Calculated properties

At the r²SCAN level, NpPd<sub>2</sub>Si<sub>2</sub> (space group I4/mmm) shows a V/N of 17.4 Å3/atom.
At the optB86b-vdW level, HfTe3 (space group P21/m) shows a V/N of 28.7 Å3/atom.
According to r²SCAN, Zr<sub>7</sub>Ta<sub>8</sub>ZnC<sub>16</sub> (space group P-1) has a V/N of 11.9 Å3/atom.
At the r2SCAN+rVV10 level, Zr6NiGa2 (space group P-62m) shows a V/N of 19.8 Å3/atom.
According to r2SCAN+rVV10, SrPtCd<sub>2</sub> (space group Cmcm) has a V/N of 23.5 Å3/atom.
According to r2SCAN+rVV10, Si<sub>4</sub>Te<sub>3</sub>Se (space group P2/c) has a V/N of 23.8 Å3/atom.
When Ba3Lu4O9 (R3) is measured, the volume is 16.24 Å³/atom (diffraction). According to r2SCAN+rVV10, Ba<sub>3</sub>Lu<sub>4</sub>O<sub>9</sub> (space group R32) has a V/N of 16.0 Å3/atom.
According to r²SCAN, Sc4C5 (space group Pbam) has a V/N of 12.8 Å3/atom.
At the HSE level, Cr<sub>4</sub>Sn<sub>3</sub>Ru(PO<sub>4</sub>)<sub>8</sub> (space group Cm) shows a V/N of 11.8 Å3/atom.
According to r2SCAN+rVV10, Sr<sub>2</sub>Zn<sub>3</sub>Ge (space group Fmmm) has a V/N of 24.2 Å3/atom.
At the r2SCAN+rVV10 level, Ac<sub>5</sub>SiSe<sub>4</sub> (space group I4/m) shows a V/N of 31.9 Å3/atom.
According to r2SCAN+rVV10, BiZrO4 (space group P-1) has a V/N of 13.1 Å3/atom.
As measured, Er3NiAl3Ge2 (P-62m) has a volume of 18.65 Å³/atom (295 K, diffraction). According to r²SCAN, Er3NiAl3Ge2 (space group P-62m) has a V/N of 18.6 Å3/atom.
At the r²SCAN level, Ta<sub>4</sub>NiAl (space group P4/nbm) shows a V/N of 16.3 Å3/atom.
According to HSE, MnTaNbO<sub>6</sub> (space group P2<sub>1</sub>2<sub>1</sub>2) has a V/N of 11.8 Å3/atom.
According to r²SCAN, Ca<sub>2</sub>InOsO<sub>6</sub> (space group P2<sub>1</sub>/c) has a V/N of 12.2 Å3/atom.
At the r²SCAN level, Mg3Au2Sn (space group P4/mmm) shows a V/N of 19.5 Å3/atom.
At the r²SCAN level, Ti3Mo2Tc3 (space group Immm) shows a V/N of 15.0 Å3/atom.
According to r2SCAN+rVV10, Cu<sub>2</sub>SnSeS<sub>2</sub> (space group Imm2) has a V/N of 20.7 Å3/atom.
According to r2SCAN+rVV10, CaNb3O6 (space group Immm) has a V/N of 12.1 Å3/atom.
At the HSE level, AgCuHgGeTe<sub>4</sub> (space group I-4) shows a V/N of 30.5 Å3/atom.
At the r²SCAN level, Sc<sub>8</sub>Ni<sub>2</sub>Ru (space group C2/m) shows a V/N of 19.6 Å3/atom.
At the r²SCAN level, D019 Ni<sub>3</sub>In shows a V/N of 12.7 Å3/atom.
At the r2SCAN+rVV10 level, PbTiO4 (space group I41md) shows a V/N of 12.1 Å3/atom.